Calculated properties

LiF2H (space group R-3m) by HSE06@PBE -> theoretical minimum direct band gap 10.57 eV
PuRh3 (space group Pm-3m, No. 221), (110) plane strained biaxially by +3%, remaining dimensions unchanged by rVV10 -> near-Fermi-level density of states (DOS, window half-width ≈ 0.2 eV) 4.266 states/eV per atom, average v_F 1.037 10⁵ m/s, strain energy per atom 36.40 meV per atom, average of the two in-plane principal stresses (tension taken as positive) 11.07 GPa
Ti6MoCu (space group Pmmm) by HSE06 -> theoretical band gap 0.00 eV
SrCd2Cl6 (space group C2/m, No. 12) by SevenNet-l3i5+D3(BJ) (machine-learned potential) -> Hill shear modulus 6.64 GPa, isotropic Young's modulus in the Voigt–Reuss–Hill (VRH) scheme 18.19 GPa, Poisson's ratio (Hill) 0.369, polycrystalline longitudinal sound velocity 3.061 km s⁻¹, aggregate shear-wave velocity V_S 1.394 km s⁻¹, θ_D^el 153.5 K
MgCd3Se3Te (space group Pmm2), -1% biaxial strain in the (001) plane by r²SCAN -> cell parameter a 4.021 angstrom, lattice parameter b 5.693 angstrom, cell length c 8.224 angstrom, mass per unit volume 6.405 g/cm3, average nearest-neighbor distance ⟨d_NN⟩ 2.806 angstrom, shortest center-to-vertex distance in the Cd coordination polyhedron 2.825 angstrom
NiAgCu6 (space group P2/m) by SevenNet-0 (machine-learned potential) -> E_form 0.07 eV atom⁻¹
Ru5CuGa4 (space group P4/mmm) by PET-OMat-S (machine-learned potential) (remark: without LO-TO splitting) -> highest optical phonon frequency at Γ 232 cm-1
ZrScC4 (space group P6/mmm, No. 191), using the ZrScB4 cell parameters by r²SCAN -> average nearest-neighbor distance ⟨d_NN⟩ 2.061 angstrom, ⟨d⟩ from the C site to its 3 NNs 1.821 angstrom
GeH2Cl2 (space group C2/m, No. 12) by r²SCAN+rVV10 -> m_e* 0.53 m₀
BaZnGe2O6 (space group R-3, No. 148), using the SrZnGe2O6 cell parameters by r²SCAN -> theoretical band gap 3.63 eV
Cs2InBiI6 (space group R3, No. 146), strained +1.5% in shear between [1-100] and [0001] by HSE06 (remark: doubtful: the cells may differ in a second way, such as a distortion that only some of them made, so their differences needn't come from the stated change) -> theoretical minimum direct band gap 0.776 eV, m_h* (harmonic average over directions) 0.080 m₀
ordered CaS0.8Se0.2 (space group C2/m, No. 12), strained +2.25% in shear between [001] and [010] by r²SCAN (remark: doubtful) -> m_e* 0.42 m₀
LaCuO3 (space group R-3c), -2% uniaxial strain along [0001] by PBEsol+DMFT -> theoretical band gap 0.00 eV
IrCuZnGa (space group I-4m2, No. 119) by PBEsol -> cell volume per atom 13.2 A^3/atom
Ni5Si (space group Cmmm, No. 65), -0.8% biaxial strain parallel to (001) by PBEsol -> cell parameter a 3.474 angstrom, lattice parameter b 10.15 angstrom, cell length c 3.517 angstrom, mass per unit volume 8.610 g/cm3, average nearest-neighbor distance ⟨d_NN⟩ 2.412 angstrom, shortest center-to-vertex distance in the Si coordination polyhedron 2.404 angstrom
MoPt2 (space group Immm, No. 71), at a pressure of 8 GPa by TM -> cell volume per atom 14.6 A^3/atom [measured: MoPt2 (Immm) at ambient pressure: volume = 14.77 Å³/atom (diffraction)]